Calculated properties

Calculations on orthorhombic Na<sub>2</sub>Ca<sub>2</sub>(CO<sub>3</sub>)<sub>3</sub> in Amm2, no. 38 with DFT-HSE06 yield a calculated least direct gap of 6.74 eV. When it is measured, the optical gap is 6.05 eV (powder, UV cutoff edge in diffuse reflectance).
Calculations on ZnGaAlS4 in I-4 with DFT-HSE06 yield a calculated least direct gap of 4.03 eV, a density of 3.25 g/cm³ and an energy above competing phases of 8 meV/atom.
Calculations on hexagonal cadmium bromide in P6<sub>3</sub>mc, no. 186 with HSE06+D3 yield a calculated least direct gap of 4.09 eV, a calculated band gap with spin-orbit coupling of 3.92 eV and a density of 5.38 g/cm³. Measurements on CdBr2 (C19, R-3m) find a density of 5.192 g/cm³. Measurements on CdBr2 (R-3m) find a band gap of 4.5 eV and a band gap of 4.47 eV.
With DFT-HSE06, we obtain for tetragonal LiZn<sub>2</sub>AlSe<sub>4</sub> in I-42m, no. 121 a calculated least direct gap of 3.06 eV, a density of 4.33 g/cm³ and an energy above competing phases of 5 meV/atom.
Calculations on Cd3I2 in C2/m with DFT-HSE06 yield a calculated least direct gap of 1.49 eV.
With DFT-HSE06, we obtain for B1 strontium oxide a calculated least direct gap of 4.88 eV, a density of 5.03 g/cm³ and an energy above competing phases of -777 meV/atom. Experiment gives SrO (Fm-3m) a smallest direct gap of 5.79 eV (at X, at an unstated temperature, by optical measurements, on a single crystal) and a density of 5.1 g/cm³ (rock-salt).
With DFT-HSE06, we obtain for orthorhombic La<sub>3</sub>GaSe<sub>6</sub> in Cmc2<sub>1</sub>, no. 36 a calculated least direct gap of 2.52 eV and a calculated band gap with spin-orbit coupling of 2.47 eV.
Calculations on MgZnTe2 in P-4m2 with DFT-HSE06 yield a calculated least direct gap of 2.47 eV, a density of 4.57 g/cm³ and an energy above competing phases of 16 meV/atom.